Calculated properties

compound	space group	case	lab value	method	average volume per atom [Å³/atom]
Pt7NiGe4Si4	Pm	+1.5% biaxial strain in the (001) plane	-	SevenNet-l3i5 (machine-learned potential)	15.9
rutile SnO2	P4_2/mnm	+1.5% uniaxial strain along [100]	unstrained SnO2 (P42/mnm): volume 11.92 Å³/atom (diffraction)	SevenNet-l3i5 (machine-learned potential)	12.7
CdPTe3	C2/m	+3.6% biaxial strain in the (001) plane	-	PBE+D3(BJ)	31.3
TiHfSi2O8	Immm	-	-	SevenNet-0 (machine-learned potential)	9.8
Zr2TiHfO8	P-42m	+1.5% uniaxial strain along [001]	-	PET-MAD-S 1.6 (machine-learned potential)	10.9
MoRe3	P-6m2	-	-	MACE-MPA-0 (machine-learned potential)	15.4
Mo2Nb	P-3m1	-	-	DFT-PBEsol	15.9
GeO	P4/nmm	at 1.5 GPa	-	r2SCAN+rVV10	13.2